Ba3P3Ru (P-1) by r²SCAN → E_f -1.11 eV/atom
Au3GaO4 (P-1) by r²SCAN → net magnetic moment μ 0.00 μB/atom
HScSe (P-6m2) by HSE → theoretical Eg 1.47 eV
O5WZr (P-1) by r²SCAN+rVV10 → net magnetic moment μ 0.00 μB/atom
In2SbSe5 (P3m1) by r²SCAN+rVV10 → mean atomic volume 27.0 A^3/atom
AgI2K (P-421m) by r²SCAN+rVV10 → mean atomic volume 39.1 A^3/atom
NO7TiV (Pna21) by r²SCAN+rVV10 → E_f -1.91 eV/atom
CdTe (Pnnm) by HSE06+D3 → mean atomic volume 32.3 A^3/atom; vs measured: CdTe (F-43m): volume 34.01 Å³/atom (diffraction)
NiV2O5 (Cmcm) by r²SCAN+U → maximum on-site magnetic moment 1.65 μB, magnetization 0.00 T, energetic preference for ferromagnetism over the lowest-lying alternative ordering -8 meV per magnetic atom
H6ScY2 (I4/mmm) by r²SCAN → mean atomic volume 10.8 A^3/atom
Zr3Mo2Co2Si2 (P-6m2) by r²SCAN (remark: the magnetic order is undecided) → maximum on-site magnetic moment 1.89 μB, magnetization 0.28 T, magnitude of the spin polarization at the Fermi level 22 %, energetic preference for ferromagnetism over the lowest-lying alternative ordering 2 meV per magnetic atom
AuBO2 (I-4m2) by r²SCAN → net magnetic moment μ 0.00 μB/atom
CrGe2V (Cm) by r²SCAN → net magnetic moment μ 0.00 μB/atom
Cu2FeHf (P1) by r²SCAN → theoretical density 10.89 g/cc, decomposition energy (negative if stable) 22 meV/atom, cohesion energy 4.87 eV/atom, DOS at EF 0.53 per eV per atom
InP5Zn4 (P21/m) by r²SCAN+rVV10 → E_f -0.25 eV/atom
Bi2In4Mn3Te8Zn2 (P-3m1) by r²SCAN+rVV10 → theoretical Eg 0.00 eV